DFT results

| crystal | space group | system | theory | remark | result | expt. |
|---|---|---|---|---|---|---|
| layered hexagonal aluminum nitride | P63/mmc | (10-10)-oriented surface, 11.4 Å thick film | PBE0@PBE | - | electron affinity 2.07 eV | AlN (wurtzite, P63mc): electron affinity 1.9 eV (298 K) |
| ReLi2Na3O6 | C2 | - | PBEsol | doubtful | orientationally averaged effective hole mass (harmonic average) 6.120 m_0 | - |
| LaSO | Cmce | - | PBE | - | volume 19.7 Å^3/atom | volume 19.43 Å³/atom (diffraction) |
| PbSiGe2 | Pmn21 | - | r²SCAN | - | electronic density of states near the Fermi level (within about 0.4 eV) 0.084 states/eV per atom | - |
| Ga4Se3S | P3m1 | Zn at the Ga position (site 3 of 4), substitution level 1/16 | PBE+D3 | doubtful: it includes the strain energy of another functional's geometry | energy of substitution 0.60 eV | - |
| SnSi2 | Imm2 | (010)-oriented surface, 18.6-Å-thick slab passivated with hydrogen | HSE06@PBE | - | calculated direct band gap 1.066 eV | - |
| CdZn3Se4 | P-43m | - | LDA | - | E_form -0.63 eV per atom | - |
| SnTiS2Se2 | Cm | - | r²SCAN+D3(BJ) | - | volume 23.0 Å^3/atom | - |
| W3Se4S2 | - | sheet | HSE06 | - | electron affinity 3.58 eV | - |
| Ni3Pd2Co | Amm2 | (010)-oriented surface, 7.5 Å thick film | r²SCAN | - | electronic density of states near the Fermi level (within about 0.2 eV) 1.072 states/eV per atom; DOS spin polarization near EF -81.97 %; maximum local spin moment 2.181 μB | - |
| AlPN2 | - | two-dimensional crystal | PBE+D3(BJ) | - | ionization potential 6.31 eV | - |
| AlCuCoMn | P4mm | - | PBE | not the ground state | longitudinal wave velocity of the polycrystalline aggregate 5.809 km/s; vt (polycrystal) 3.105 km/s; Debye temperature (elastic) 444.5 K | - |